K2PbHfTe4 in P2/m, pressurized to 0.5 GPa
functional: BLYP
cell volume per atom: 37.6 Å3/atom

beta-antimony(III,V) oxide in C2/c
functional: r²SCAN
cell volume per atom: 12.9 Å3/atom
experimental value: volume = 12.66 Å³/atom (diffraction)

Al4Si in I4/m
functional: r²SCAN
cell volume per atom: 15.4 Å3/atom

BaPtAu4 in Cmmm, pressurized to 2 GPa
functional: HISS
cell volume per atom: 21.1 Å3/atom

TiMoGeSi3 in C2
functional: PBEsol
cell volume per atom: 13.9 Å3/atom

dolomite-type BaB2SnO6
functional: vdW-DF2
cell volume per atom: 13.7 Å3/atom

BaPdCdGa in R3m
functional: PBEsol
cell volume per atom: 25.5 Å3/atom

MgZn3S2Te2 in C2, -1.6% uniaxial strain parallel to [100]
functional: HSE06
cell volume per atom: 24.8 Å3/atom

Hf3MoN in Pm-3m
functional: PBEsol
cell volume per atom: 16.7 Å3/atom

BeHg3S2Se2 in Fmm2
functional: SevenNet-0+D3(BJ) (machine-learned potential)
cell volume per atom: 23.8 Å3/atom

LiTe2S in Cm
functional: PBEsol
cell volume per atom: 24.4 Å3/atom

Mg5S2Te3 in I-4m2
functional: HSE06
cell volume per atom: 28.8 Å3/atom

Ni2CuIn in I4/mmm
functional: LDA
cell volume per atom: 12.4 Å3/atom

VW3 in Fm-3m
functional: r2SCAN+D3(BJ)
cell volume per atom: 15.0 Å3/atom

RbSnAlF6 in P1
functional: PBEsol
cell volume per atom: 15.9 Å3/atom

TaAl2 in P4/mmm
functional: WC
cell volume per atom: 21.0 Å3/atom